Compound & Symmetry & Case & Theory & Remark & Result & experiment \\
\hline
YAlO3 perovskite & - & -1% [001] uniaxial strain & PET-OMat-S (machine-learned potential) & - & V/N 10 Å³ per atom & unstrained YAlO3 (P63/mmc): volume = 12.34 Å³/atom (diffraction) \\
Ba1 O6 Sr1 Ti2 & Fm-3m, cubic & - & PBE & doubtful: it includes the strain energy of another functional's geometry & formation energy from the elements -3.1 eV per atom & - \\
YGaAlN3 & P21 & - & PET-MAD-S 1.6 (machine-learned potential) & - & V/N 13 Å³ per atom & - \\
W3MoSi8 & Cmmm & +0.5% biaxial strain in the (100) plane & PBE & doubtful: the average over energy may be far from the value at the Fermi level itself, and can even change the other way & DOS within ~0.4 eV of E_F 0.136 states/eV per atom & - \\
Nb3 Te4 & P63/m, hexagonal & - & PBE & - & V/N 26 Å³ per atom & volume = 25.69 Å³/atom (diffraction) \\
As1 Au1 Co1 O4 & P21/c, monoclinic & - & r²SCAN & - & largest on-site spin moment 2.660 μ_B & - \\
NaSnNbBiO6 & F-43m & - & LDA & - & calculated E_gap 0.0 eV & - \\
NbSiC2 & P63mc & -0.8% uniaxial strain along [11-20] & PET-OMat-S (machine-learned potential) & - & V/N 12 Å³ per atom & - \\
Fe1 O3 Sc1 & P4mm, tetragonal & - & PBE+U & not the ground state & net magnetic moment μ 1.0 μ_B/atom & - \\
FeSn2 & I4/mcm & spins alternating (100) planes & WC & - & net magnetic moment μ 0.0 μ_B/atom & - \\
Si1 Ti1 & Cmmm, orthorhombic & +1.5% equibiaxial strain in (001) & PW91 & - & DOS within ~0.2 eV of E_F 0.619 states/eV per atom & - \\
Al1 In1 O3 & Pm-3m, cubic & - & PW91 & - & DOS within ~0.2 eV of E_F 0.222 states/eV per atom & - \\
Mo4 S7 Se1 & Pm, monoclinic & -3% equibiaxial strain in (001) & PBE & - & calculated E_g^dir 1.102 eV & - \\
NbWS4 & P-6m2 & - & r²SCAN & doubtful: it includes the strain energy of another functional's geometry & formation energy from the elements -1.0 eV per atom & - \\
Hf1 S2 Se2 Ti1 & P3m1, trigonal & - & rev-vdW-DF2 & - & formation energy from the elements -1.4 eV per atom & - \\
Ge1 Si1 W1 & P3212, trigonal & uniaxial [0001] strain of +1.5%, laterally clamped & PBE0 & - & calculated E_g^dir 1.578 eV & - \\